First-principles data

Formula; Space group; System; Theory; Atomic volume [Å3/atom]; experimental value
HfTaV2ReOs; Cm; -; DFT-r2SCAN; 16; -
ordered Hf2.5Zr0.5S4; Pm; -; DFT-r2SCAN; 19; -
Zr3Re10N20; Pmma; -; DFT-r2SCAN; 12; -
In3BO6; Pnma; -; DFT-HSE06; 12; -
RbSc4S6; P2/m; -; DFT-r2SCAN; 24; -
Ge5O8(OH)4; P-1; -; r2SCAN+rVV10; 8; -
MgAl2As2; P63/mmc; -; DFT-r2SCAN; 21; -
Na5TlCo2Hf2V6O24; C2/c; -; r2SCAN+U; 13; -
Rb3Sc3Te2Se4; P-3m1; -; r2SCAN+rVV10; 29; -
Ir15In3Sn4B8; P-62m; -; DFT-r2SCAN; 15; -
CaBe2N2; P4/mbm; -; DFT-r2SCAN; 11; CaBe2N2 (I4/mcm): volume = 10.64 Å³/atom (diffraction)
GdHf3Ti8O23Cl; P1; -; DFT-r2SCAN; 12; -
LaYMgTeSe3; Pnma; -; DFT-r2SCAN; 32; -
In4B9N13; P-6m2; -; DFT-r2SCAN; 12; -
half-Heusler zirconium nickel stannide; -; -; DFT-HSE06; 19; volume = 18.91 Å³/atom (diffraction)
VO2F; P21/c; -; r2SCAN+rVV10; 13; -
NaSn2(PO4)3; R-3; -; r2SCAN+rVV10; 13; -
LiBiO2(OH)2; Pm; -; r2SCAN+D4; 10; -
KLiGe4Si2P6; Pm; -; DFT-r2SCAN; 23; -
Mg16TcSb7N24; Pm; spin polarisation off; r2SCANh; 13; -
lithium gallium diselenide; P212121; -; r2SCAN+rVV10; 24; LiGaSe2 (Pna21): volume = 22.98 Å³/atom (diffraction)
Ti21Mo7N30; P-31m; -; DFT-r2SCAN; 10; -
BiMgTaO6; P42nm; -; DFT-r2SCAN; 12; -
ScHf3Ti5; P-62m; -; DFT-r2SCAN; 20; -
Na2LiNbSi4O12; P21; -; DFT-r2SCAN; 12; -
trimanganese bis(orthophosphate); P21/c; -; r2SCAN+U; 12; volume = 12.00 Å³/atom (diffraction)
MgIn2SnN4; Pc; -; r2SCAN+rVV10; 15; -
WPt3; P2/m; -; DFT-r2SCAN; 15; -
CuAu-type silver indium disulfide; -; -; r2SCAN+rVV10; 24; AgInS2 (R-3m): volume = 19.76 Å³/atom (diffraction)
AgV2O6; C2/c; -; r2SCAN+U; 15; -
Zn13Sb2O16F4; I-4; -; DFT-HSE06; 11; -
Rb8H3O; R-3m; -; r2SCAN+rVV10; 42; -